1. rhombohedral BaAl₂SnO₆ (space group R32): DFT (PBEsol) CBM effective mass 0.19 m0
2. tetragonal Ca₂CdSnF₈ (space group P4mm): optB88-vdW CBM effective mass 0.79 m0
3. orthorhombic In₅PS₄Cl₂ (space group Amm2): r2SCAN meta-GGA (remark: doubtful) CBM effective mass 0.79 m0
4. zinc blende ZnS, biaxial ε∥ = +2.4%, (001) plane: DFT (PBE) CBM effective mass 0.16 m0; vs observed: unstrained ZnS (F-43m): electron mass = 0.2 m_e (infrared cyclotron resonance in pulsed fields)
5. monoclinic ordered Hf₀.₅Zr₀.₅SnS₄ (space group C2/m), [010] axis strained uniaxially by -0.5%: r2SCAN meta-GGA CBM effective mass 0.33 m0
6. tetragonal LaCuOSe (space group P4/nmm): r2SCAN+D3(BJ) CBM effective mass 0.55 m0
7. trigonal ordered In₀.₂₅Ga₀.₇₅Se₀.₇₅S₀.₂₅ (space group P3m1), [0001] axis strained uniaxially by +1%: PBE+D3(BJ) CBM effective mass 0.12 m0
8. tetragonal MgZrO₃ (space group I4/mcm): DFT (PBEsol) CBM effective mass 0.33 m0
9. rhombohedral CaCN₂ (space group R-3m): DFT (PBEsol) CBM effective mass 0.61 m0
10. rhombohedral Li₈PbO₆ (space group R-3), applied [1-100]–[0001] shear of +4.5%: DFT (PBEsol) CBM effective mass 0.67 m0
11. Sc3InO6 (space group R3): DFT (PBE) CBM effective mass 0.59 m0
12. monoclinic ordered Ge₀.₂₅Sn₀.₇₅S₁.₂₅Se₀.₇₅ (space group Pm): optB88-vdW CBM effective mass 0.15 m0